Experiment gives unstrained AlAs (F-43m) a volume of 22.67 Å³/atom (diffraction).
Task: estimate the PBE result for wurtzite AlAs (-3% biaxial strain in the (0001) plane).
Answer: atomic volume 22.5 Å^3/atom

Q: What does PET-OMAD-S (machine-learned potential) give for HfZrO4 (P-4m2) (-1.5% uniaxial strain along [001], other dimensions held) (remark: without LO-TO splitting)?
A: The highest optical phonon frequency at Γ is 656 cm⁻¹.